First-principles data

Calculations on CrPdP (P-62m) (spins up-up-down) with HSE06 yield a net moment of 0.35 μB/atom.

Calculations on Ti₂ZrMoSe₈ (C2/m) (ε_biax = -1.5% in the (100) plane) with HSE06 yield a net moment of 0.18 μB/atom.

Calculations on dichromium triselenide (P3̄1c) (ε_biax = +1% in the (0001) plane) with r²SCAN yield a net moment of 1.20 μB/atom.

Calculations on chromium mononitride (I4/mmm) (-3% [100] uniaxial strain) with PBEsol yield a net moment of 0.00 μB/atom.

With PBEsol, we obtain for TaMoCo₄Al₂ (P4/mmm) (ε_biax = -1.5% in the (001) plane) a net moment of 0.51 μB/atom.

With vdW-DF2, we obtain for Hf₂TaVS₈ (P3m1) a net moment of 0.09 μB/atom.

Calculations on CuMn₂InS₄ (I4̄2m) with r²SCAN yield a net moment of 0.00 μB/atom.

Calculations on SrCuMnGe₂ (F222) (F222 ordering) with LDA (remark: not the ground state) yield a net moment of 0.50 μB/atom.

With HSE06, we obtain for ZrCrSb (Pnma) (uniaxial [010] strain of +1.6%, laterally clamped) a net moment of 0.00 μB/atom.

Calculations on BaSrCrNbO6 (F-43m) (spins alternating (111) planes) with r²SCAN yield a net moment of 0.00 μB/atom.

Calculations on TiCo (Pm-3m) (+2% biaxial strain in the (110) plane, other dimensions held) with PBEsol+SOC yield a net moment of 0.37 μB/atom.

Calculations on Na₂FeRuO₆ (R3̄) with LDA yield a net moment of 0.24 μB/atom.

Calculations on Hf₂TiCrN₄ (Pmm2) with r²SCAN yield a net moment of 0.29 μB/atom.

With AM05, we obtain for CoCu₃ (Pm3̄m) (tetrahedral spin order) a net moment of 0.00 μB/atom.

Calculations on Fe₂CoMn₃ (P2/m) (cell parameters taken from Fe₂CoPt₃) with optB88-vdW+SOC yield a net moment of 2.82 μB/atom.

Calculations on γ-iron (-1% [110] uniaxial strain) with AM05 yield a net moment of 2.36 μB/atom. In experiments on Fe (fcc, Fm-3m), the saturation moment per atom is 2.5 μB (film, metastable fcc, epitaxial, high-spin, lattice constant 3.65 A).

With r²SCAN, we obtain for MnTiVSe4 (Cm) (spins up-down-up-down) a net moment of 0.00 μB/atom.

With PBEsol+SOC, we obtain for Fe₇Co₂ (P3̄m1) a net moment of 2.28 μB/atom.

With MS-PBEl, we obtain for CoPt3 (I4/mmm) a net moment of 0.59 μB/atom. Experiment gives Co0.25Pt0.75 (Pm-3m) a saturation moment per atom of 0.7 μB.

With HSE06, we obtain for Ti₂ZrMoTe₈ (P2/m) a net moment of 0.20 μB/atom.

Calculations on TaCo₅Zn₄ (P4/mmm) (cell parameters taken from TaPd₅Zn₄) with LDA yield a net moment of 0.34 μB/atom.

Calculations on Sc₃CoPt₂ (P4/mmm) with LDA (VWN) yield a net moment of 0.04 μB/atom.

With PBEsol+SOC, we obtain for BaGd₂Se₃ (P3̄m1) (remark: not the ground state) a net moment of 2.25 μB/atom.

With OFR2, we obtain for Mn₂C (Pnnm) (uudd state) a net moment of 0.00 μB/atom.